First-principles data

compound & symmetry & case & measured & theory & remark & result \\
\hline
Cu3TaTe4 & P-43m & - & - & DFT-PBE & without LO-TO splitting & highest zone-center phonon frequency 218 cm-1 \\
rock-salt titanium nitride & Fm3̄m & +0.75% uniaxial strain along [110] & unstrained TiN (Fm-3m): volume 9.49 Å³/atom (diffraction) & DFT-PBEsol & - & volume 9.3 Å³/atom \\
TaNbP2 & R-3m & - & - & optB86b-vdW & - & density of states within about 0.2 eV of the Fermi level 0.748 states/eV per atom \\
ScAlO3 & I4/mcm & on the lattice of YAlO3 & - & LDA (VWN) & - & calculated smallest direct gap 2.374 eV \\